First-principles data

Q: What does DFT (LDA) give for Ge substituting for P (site 5 of 5) in Ga6P5As (P3m1) (5% Ge)?
A: The calculated width of the largest electronic gap close to EF is 0.799 eV and the calculated occupied-unoccupied gap is 0.000 eV.

Q: What does revTPSS give for Mg3CdZn2O6 (Pm)?
A: The calculated width of the largest electronic gap close to EF is 1.146 eV and the calculated occupied-unoccupied gap is 1.146 eV.

Q: What does rev-vdW-DF2 give for SnGe3Se2Te2 (R3m)?
A: The calculated width of the largest electronic gap close to EF is 0.489 eV and the calculated occupied-unoccupied gap is 0.489 eV.

Task: estimate the DFT (r2SCAN) result for N substituting for O (3-fold site) in Ag3VO4 (P-1) (1 in 16).
Answer: calculated width of the largest electronic gap close to EF 1.122 eV and calculated occupied-unoccupied gap 0.000 eV

Q: What does DFT (r2SCAN) give for a Vac(Mg)⁰ center (site 4 of 5) in Mg5ZnO6 (Cm) (36-atom cell)?
A: The calculated width of the largest electronic gap close to EF is 3.309 eV and the calculated occupied-unoccupied gap is 0.000 eV.

Q: What does hybrid DFT (HSE06) give for CaZnO2 (P3m1)?
A: The calculated width of the largest electronic gap close to EF is 2.989 eV and the calculated occupied-unoccupied gap is 2.989 eV.

Task: estimate the hybrid DFT (HSE06) result for a neutral N vacancy (site 3 of 4) in alpha-Si3N4 (P31c) (28-atom cell).
Answer: calculated width of the largest electronic gap close to EF 2.228 eV and calculated occupied-unoccupied gap 0.000 eV
Experimentally, undoped Si3N4 (P31c) has an optical gap of 5.6 eV (powder, diffuse reflectance edge).

Q: What does hybrid DFT (HSE06) give for SnGe3Si2N8 (Pm)?
A: The calculated width of the largest electronic gap close to EF is 3.707 eV and the calculated occupied-unoccupied gap is 3.707 eV.

Task: estimate the DFT-PBEsol result for a Te(Sb) center in Ga2Al2As3Sb (Pmm2) (1 in 4).
Answer: calculated width of the largest electronic gap close to EF 0.512 eV and calculated occupied-unoccupied gap 0.000 eV

Q: What does DFT-PBEsol give for a Vac(W)⁰ center in Li2TiWO6 (R3) (40-atom cell)?
A: The calculated width of the largest electronic gap close to EF is 2.373 eV and the calculated occupied-unoccupied gap is 0.405 eV.

Q: What does DFT-PBEsol give for a F(O) center (site 5 of 6) in HfTi3O8 (Amm2) (12.5% F)?
A: The calculated width of the largest electronic gap close to EF is 2.913 eV and the calculated occupied-unoccupied gap is 0.000 eV.

Q: What does hybrid DFT (HSE06) give for InGa3Se3S (P3m1)?
A: The calculated width of the largest electronic gap close to EF is 1.564 eV and the calculated occupied-unoccupied gap is 1.564 eV.